Computed values

[BEEF-vdW] InKSTe (space group Cc): volume = 36.1 Å³/atom
[hybrid DFT (HSE06)] ordered In0.6Al0.4P0.6As0.4 (space group R3m): volume = 24.6 Å³/atom
[DFT (r2SCAN)] dolomite-type CdMgC2O6 (space group R-3): volume = 10.3 Å³/atom [measured: volume = 10.30 Å³/atom (diffraction)]
[DFT-PBEsol] Pb3BeS3Se (space group R3m): volume = 22.5 Å³/atom
[hybrid DFT (HSE06)] Sn3Ge5 (space group P-43m): volume = 27.3 Å³/atom
[DFT (r2SCAN)] Sn2Mg2Sr (space group I4/mmm): volume = 28.2 Å³/atom
[DFT-PBEsol] ZnHgSTe (space group Pmm2): volume = 26.2 Å³/atom
[DFT (r2SCAN)] Al2Se5 (space group I4/m), uniaxially strained by +1% along [100]: volume = 25.5 Å³/atom
[r²SCAN+rVV10] Pd2Ta (space group Immm), ε_biax = -2.25% in the (100) plane: volume = 15.2 Å³/atom [measured: unstrained Pd2Ta (Immm): volume = 15.36 Å³/atom (diffraction)]
[BEEF-vdW] BiCu3Se4 (space group I-42m): volume = 24.8 Å³/atom
[r²SCAN+D3(BJ)-ATM+SOC] CaMgAgAuZn (space group C2221): volume = 20.7 Å³/atom
[r²SCAN+D3(BJ)-ATM] SrSiTeO6 (space group P-6c2): volume = 12.7 Å³/atom
[DFT (LDA)] Cu2LaMg (space group Fm-3m), ε_biax = +2.4% in the (111) plane: volume = 19.3 Å³/atom
[hybrid DFT (HSE06)] Sn3Ni2Cu4Sb3 (space group R32): volume = 18.3 Å³/atom
[DFT-PBEsol] Zn2PdMg (space group P4/mmm): volume = 14.7 Å³/atom
[PET-MAD-S 1.6 (machine-learned potential)] ordered CsLi2As0.5Sb0.5 (space group Pmm2): volume = 29.6 Å³/atom
[PET-OMat-S (machine-learned potential)] RuWV3Ta (space group Imm2): volume = 14.7 Å³/atom
[DFT (r2SCAN)] ordered In0.125Ga0.875Sb (space group F-43m): volume = 29.6 Å³/atom
[DFT (r2SCAN)] BeAg2SnTeSe3 (space group P1): volume = 25.9 Å³/atom
[AM05] Pd3Sc2Mg (space group P4/mmm), P = 2.5 GPa: volume = 16.5 Å³/atom
[DFT (r2SCAN)] Hf2In2O7 (space group C2/m): volume = 15.0 Å³/atom
[SCAN+rVV10] rock-salt ZnO (space group Fm-3m), +1.5% uniaxial strain along [001]: volume = 9.7 Å³/atom [measured: unstrained ZnO (P63mc): volume = 11.90 Å³/atom (293 K, diffraction)]
[DFT (r2SCAN)] Ca3GeO (space group Imma): volume = 20.9 Å³/atom [measured: Ca3GeO (Pm-3m): volume = 21.14 Å³/atom (diffraction)]
[DFT (LDA)] ordered In0.5Ga0.5S (space group R3m): volume = 22.7 Å³/atom
[r²SCAN+rVV10] CaZn2AlSi (space group Imm2): volume = 18.0 Å³/atom
[SOGGA11] Pd2PtIn (space group P4/mmm): volume = 16.4 Å³/atom
[hybrid DFT (HSE06)] YCoGa5 (space group P4/mmm): volume = 16.9 Å³/atom
[DFT (LDA)] Cu2RhBa (space group R3m): volume = 20.6 Å³/atom
[PET-OMAD-S (machine-learned potential)] NbHf2C2 (space group R-3m): volume = 14.0 Å³/atom
[MS1] SrTiSi2O7 (space group Cmcm): volume = 12.7 Å³/atom
[PET-MAD-S 1.6 (machine-learned potential)] B4P3Sb (space group Amm2), uniaxially strained by -0.75% along [001]: volume = 13.1 Å³/atom
[optPBE-vdW] Na2Rh (space group Fm-3m): volume = 26.7 Å³/atom